First-principles data

formula, symmetry, case, method, result, observed
rocksalt PbS, -, -, LDA, volume per atom 25.4 Å^3/atom, "volume = 25.98 Å³/atom (200 K, diffraction)"
BiSbSnTe4, "R3m, No. 160", "sheet, 1 layer", optB88-vdW, calculated energy band gap 0.76 eV, -